DFT results

[WC] α-CsPbI3 (No. 221) (remark: doubtful: it includes the strain energy of another functional's geometry): formation energy from the elements = -1.16 eV/atom; vs expt.: CsPbI3 (Pnma): formation enthalpy = -538.9 kJ/mol (solution calorimetry in DMSO)